Compound & Space group & Case & Theory & Remark & Result & lab value \\
\hline
In$_{3}$Sc$_{4}$N$_{7}$ & C2/m, monoclinic & - & GGA-PBE & - & heat of formation -0.9 eV/atom & - \\
ZrHf$_{3}$S$_{8}$ & C2/m, monoclinic & ε$_{biax}$ = +3% in the (100) plane & PBE+D3(BJ) & - & hole eff. mass (directional harmonic avg.) 0.696 m₀; mean biaxial stress (tension positive) 4.522 GPa & - \\
Bi$_{2}$SrBa$_{3}$ & Immm, orthorhombic & ε$_{biax}$ = +1.5% in the (010) plane & r2SCAN+rVV10 & - & density of states within about 0.2 eV of the Fermi energy 0.370 states/eV per atom & - \\
Sn$_{4}$CdZnO$_{6}$ & Cm, monoclinic & - & GGA-PBE & - & heat of formation -1.2 eV/atom & - \\
Al$_{3}$In$_{3}$P$_{2}$Sb$_{4}$ & P3m1, trigonal & - & PET-MAD-S 1.6 (machine-learned potential) & - & B$_{0}$ 52 GPa & - \\
ZrSi4C5 & P3m1 & - & GFN1-xTB (tight binding) & - & volume per atom 12 A^3/atom & - \\
Cs$_{2}$GeSe$_{3}$ & C2/m, monoclinic & - & LDA & - & heat of formation -0.9 eV/atom & - \\
HfSTe & P-6m2, hexagonal & - & optB88-vdW & doubtful: it includes the strain energy of another functional's geometry & heat of formation -1.1 eV/atom & - \\
Sc2InGaN4 & P3m1 & on the lattice of Sc2InAlN4 & GW (G₀W₀@PBE) & - & theoretical band gap E$_{g}$ 2.1 eV & - \\
half-Heusler SnPtTi & F-43m, cubic & ε$_{biax}$ = -3% in the (001) plane & r²SCAN & - & volume per atom 19 A^3/atom & unstrained SnPtTi (F-43m): volume 19.48 Å³/atom (diffraction) \\
Fe3TeO6 & R3 & - & PBE+U & - & theoretical band gap E$_{g}$ 0.5 eV & - \\
SrBaLi$_{2}$F$_{6}$ & P4/mmm, tetragonal & - & PET-MAD-S 1.6 (machine-learned potential) & - & heat of formation -3.8 eV/atom & - \\
PdIrSi$_{2}$ & Pmn2$_{1}$, orthorhombic & ε$_{biax}$ = +1.5% in the (001) plane & PET-MAD-S 1.6 (machine-learned potential) & - & volume per atom 15 A^3/atom & - \\
silica (SiO$_{2}$) & P6$_{2}$22, hexagonal & - & GGA-PBE & - & total-energy difference E − E_P21 9.47 meV per atom & - \\
germanium carbide (GeC) & P6$_{3}$/mmc, hexagonal & - & WC & - & volume per atom 11 A^3/atom & - \\
TaVO5 & I4mm & at 12 GPa & GGA-PBEsol & - & theoretical smallest valence-to-conduction band gap at the same k-point 0.264 eV & - \\
NbTaC$_{2}$ & P-6, hexagonal & - & GGA-PBE & - & ρ 10.10 g/cm3; avg. NN distance r$_{NN}$ 2.170 Å; lattice constant a 5.311 Å; c 6.014 Å; mean distance d$_{avg}$ of the 5 nearest atoms from the C site 2.195 Å & - \\
molybdenum(VI) oxide (MoO$_{3}$) & - & 2D sheet, +1.5% equibiaxial in-plane strain & GLLB-SC & - & m$_{e}$* 0.81 m₀ & - \\
InBSH$_{4}$ & F-43m, cubic & - & PET-MAD-S 1.6 (machine-learned potential) & - & G$_{VRH}$ 1.88 GPa; Hill Young's modulus E$_{H}$ 5.58 GPa; single-crystal elastic constant C11 60.27 GPa; single-crystal elastic constant C12 55.43 GPa; single-crystal elastic constant C44 1.59 GPa; Poisson's ratio (Voigt–Reuss–Hill average) 0.484 & - \\
OsSr$_{2}$NaS$_{6}$ & Fm-3m, cubic & 3 GPa & GGA-PBE & - & volume per atom 22 A^3/atom & - \\
SnZrSr$_{2}$O$_{6}$ & Fm-3m, cubic & - & HSE06@PBE & - & theoretical band gap E$_{g}$ 6.0 eV & - \\
Sn$_{2}$GeSiS$_{8}$ & Cmm2, orthorhombic & - & GGA-PBE & - & density of states within about 0.4 eV of the Fermi energy 0.197 states/eV per atom & - \\
skutterudite cobalt triarsenide & Im-3, cubic & - & GGA-PBE & - & theoretical band gap E$_{g}$ 0.0 eV & band gap 0.18 eV (polycrystal, approximate, thermal activation, hot-pressed, Hall coefficient vs temperature) \\
magnesium oxide (MgO) & Fm-3m, cubic & - & GLLB-SC & - & hole eff. mass (directional harmonic avg.) 1.065 m₀ & - \\
Cd$_{3}$Ni$_{7}$Sr$_{2}$O$_{14}$ & C2/m, monoclinic & - & PBE+U & - & maximum spin magnetic moment on a single atom 1.300 μB & - \\
Ga$_{5}$PAs$_{2}$Sb$_{2}$ & Cm, monoclinic & - & MACE-MPA-0 (machine-learned potential) & - & volume per atom 25 A^3/atom & - \\
HgCdSSe & P3m1, trigonal & - & Stillinger-Weber (force field) & - & volume per atom 26 A^3/atom & - \\
NbWO$_{4}$ & P-6m2, hexagonal & - & r2SCAN+D3(BJ) & - & theoretical band gap E$_{g}$ 0.0 eV & - \\
V$_{2}$ZnCdO$_{7}$ & C2, monoclinic & - & LDA & - & heat of formation -2.2 eV/atom & - \\
Ge5O6 & P21/c & - & HSE06@PBE & - & theoretical band gap E$_{g}$ 3.0 eV & - \\
Sn3S2Se & C2/m & -1% uniaxial strain along [001] & rev-vdW-DF2 & - & volume per atom 25 A^3/atom & - \\
AlIn$_{2}$As$_{2}$Sb & Imm2, orthorhombic & +2.4% strain along the [001] axis, no transverse cell relaxation & r²SCAN & - & theoretical smallest valence-to-conduction band gap at the same k-point 0.216 eV & - \\